Calculated properties

## hexagonal SnAs₂O₇ (P6₃/m, hexagonal)
DFT-HSE06 results
calculated minimum direct band gap: 4.615 eV

## monoclinic Al₄CdAs₂P₂S (Pm, monoclinic), -0.75% isotropic strain within the (001) plane
GLLB-SC results
calculated minimum direct band gap: 2.658 eV

## HgCd4SeTe4 (Cm), at 4.5 GPa
TASK results
calculated minimum direct band gap: 1.485 eV

## triclinic ordered Zn₀.₄Cd₀.₆Se₀.₁S₀.₁Te₀.₈ (P1, triclinic), ε_biax = +1% in the (001) plane, all other strains zero
DFT-HSE06 results
calculated minimum direct band gap: 1.585 eV

## γ-Ta₂Ba₄O₉ (P6₃/m, hexagonal), external pressure of 12 GPa
LC-ωPBE results
calculated minimum direct band gap: 11.28 eV

## tetragonal PbO, uniaxial strain ε = -2% along [100]
DFT-HSE06 results
calculated minimum direct band gap: 3.293 eV
hole effective mass (harmonic mean over directions): 1.630 m_e
experimental value: unstrained PbO (P4/nmm): smallest direct gap = 2.84 eV (300 K, optical absorption)

## Cd4Hf3SnO12 (P-1), -1.5% uniaxial strain along [001]
DFT-HSE06 results
calculated minimum direct band gap: 3.778 eV
median optical transition energy: 9.790 eV

## YScO3 (Pmn21)
DFT-HSE06 results
calculated minimum direct band gap: 3.826 eV
hole effective mass (harmonic mean over directions): 2.044 m_e